First-principles data

Experimentally, unstrained CaMg2Sb2 (P-3m1) has a volume of 28.51 Å³/atom (diffraction). According to DFT (LDA), CaMg2Sb2 [P-3m1] (-1% biaxial strain in the (0001) plane) has a cell volume per atom of 26.8 Å³ per atom.
According to r2SCAN+SOC, tetragonal intermetallic TiWRuCu [P4mm, #99] has a cell volume per atom of 14.3 Å³ per atom.
When YIn3 (Pm-3m) is measured, the volume is 24.33 Å³/atom (diffraction). According to DFT-r2SCAN, L12 YIn$_{3}$ has a cell volume per atom of 24.6 Å³ per atom.
As measured, Ti (P63/mmc) has a volume of 17.66 Å³/atom (diffraction). At the GFN1-xTB (tight binding) level, α-titanium [P6$_{3}$/mmc, #194] shows a cell volume per atom of 18.2 Å³ per atom.